We ran DFT-PBE on YAgGe (space group P$\bar{6}$2m, #189) (-1% uniaxial strain along [11-20]) and found that its volume is 21.0 Å³ per atom. We ran SevenNet-0 (machine-learned potential) on NaMnH3 (space group Pm-3m) (+0.75% biaxial strain in the (111) plane) (remark: not the ground state) and found that its volume is 9.2 Å³ per atom. When HfZrO$_{4}$ (space group Pc, #7) (+1.6% biaxial strain in the (001) plane) is calculated with DFT-PBEsol, the volume is 11.3 Å³ per atom. When BaSrBi4O12 (space group P2/m) is calculated with DFT-PBEsol, the volume is 16.7 Å³ per atom. When GaSc$_{2}$N$_{3}$ (space group P3m1, #156) is calculated with RPBE, the volume is 14.1 Å³ per atom. Measurements on unstrained Nb6C5 (C2/m) find a volume of 12.00 Å³/atom (diffraction). We ran DFT-PBE on monoclinic Nb$_{6}$C$_{5}$ (space group C2/m, #12) (+1.2% uniaxial strain along [100]) and found that its volume is 12.3 Å³ per atom. When Pt4Au3 (space group R3m) (+1% uniaxial strain along [0001]) is calculated with DFT (LDA), the volume is 15.6 Å³ per atom. We ran PET-OMAD-S (machine-learned potential) on TiWO5 (space group Pmn21) (-1% biaxial strain in the (001) plane) and found that its volume is 12.9 Å³ per atom. We ran PET-MAD-S 1.6 (machine-learned potential) on LiBiPb$_{2}$O$_{6}$ (space group R3, #146) (-1% biaxial strain in the (0001) plane) and found that its volume is 13.8 Å³ per atom. We ran PBE+D3(BJ) on SbB$_{3}$N$_{4}$ (space group Pmm2, #25) and found that its volume is 13.1 Å³ per atom. As measured, unstrained Cs2O (R-3m) has a volume of 33.10 Å³/atom (diffraction). When Cs$_{2}$O (space group R$\bar{3}$m, #166) (-1% biaxial strain in the (0001) plane) is calculated with DFT (LDA), the volume is 29.3 Å³ per atom. We ran PET-OMat-S (machine-learned potential) on Al$_{2}$AsP (space group P3m1, #156) and found that its volume is 22.2 Å³ per atom. We ran DFT-PBE on CaCdZn6S8 (space group P-42m) and found that its volume is 22.1 Å³ per atom. When Ge$_{3}$Si$_{5}$ (space group R3m, #160) is calculated with GFN1-xTB (tight binding), the volume is 22.8 Å³ per atom. We ran DFT-PBEsol on Cd$_{3}$HgSe$_{4}$ (space group Pm, #6) and found that its volume is 28.4 Å³ per atom. We ran PET-OMAD-S (machine-learned potential) on Zr$_{2}$GeSiO$_{8}$ (space group I$\bar{4}$, #82) (-1% uniaxial strain along [100]) and found that its volume is 10.1 Å³ per atom. When TiO2 (P42/mnm) is measured, the volume is 10.41 Å³/atom (diffraction). When rutile TiO$_{2}$ is calculated with DFT-PBEsol, the volume is 10.3 Å³ per atom. We ran MACE-MPA-0 (machine-learned potential) on Ti$_{4}$Hf$_{4}$CN$_{7}$ (space group Amm2, #38) and found that its volume is 10.8 Å³ per atom. When In$_{4}$NP$_{2}$Sb (space group P$\bar{4}$m2, #115) is calculated with DFT-r2SCAN, the volume is 24.7 Å³ per atom. When TiW6 (space group Fmmm) (+1.2% biaxial strain in the (001) plane) is calculated with PET-OMAD-S (machine-learned potential), the volume is 15.9 Å³ per atom. Measurements on TiCl4 (P21/c) find a volume of 29.62 Å³/atom (150 K, diffraction). We ran PBE+D3(BJ) on TiCl$_{4}$ (space group P2/c, #13) and found that its volume is 24.6 Å³ per atom. We ran optB88-vdW on W3TiSi5 (space group Cm) and found that its volume is 14.6 Å³ per atom. When ScPb$_{2}$TaO$_{6}$ (space group Amm2, #38) (-1% biaxial strain in the (001) plane) is calculated with DFT-r2SCAN, the volume is 13.7 Å³ per atom. We ran DFT-PBEsol on Ni$_{2}$AsSb (space group P$\bar{6}$m2, #187) (at 6 GPa) and found that its volume is 14.8 Å³ per atom.